First-principles data

Ti4P5 (I4/m) by PBEsol -> min. optical phonon freq. at Γ (imag. as negative) 132.6 1/cm
Rh3CoGa2 (P2/m) by HISS -> D(E) averaged from about 0.2 eV below to about 0.2 eV above EF 0.142 states/eV per atom, spin polarization around the Fermi energy -14.87 %, highest spin magnetic moment among all atomic sites 2.512 Bohr magnetons
ZrTiPdIn (P4mm) by PBEsol -> ρ(300 K) 37 μΩ-cm
wurtzite GaP (P63mc), +0.8% uniaxial strain along [11-20] by PBEsol -> computed energy band gap 1.2 eV; vs measured: GaP (P63mc): band gap 2.19 eV (nanostructure, film, 10 K, photoluminescence excitation)
Gd3ZrO (P-4m2) by MACE-MPA-0 (machine-learned potential) -> volume 23 A^3/atom
LaNiO2 (P4/mmm), -2.4% biaxial strain in the (001) plane by PBEsol (remark: without LO-TO splitting) -> ω_max(Γ) 638 1/cm
Mg3ZnS4 (P-43m) by HLE16 -> computed lowest direct band-gap energy E_dir 4.469 eV
Mg2CdP2 (P3m1), on the lattice of Mg2ZnP2 by PBEsol -> computed energy band gap 0.8 eV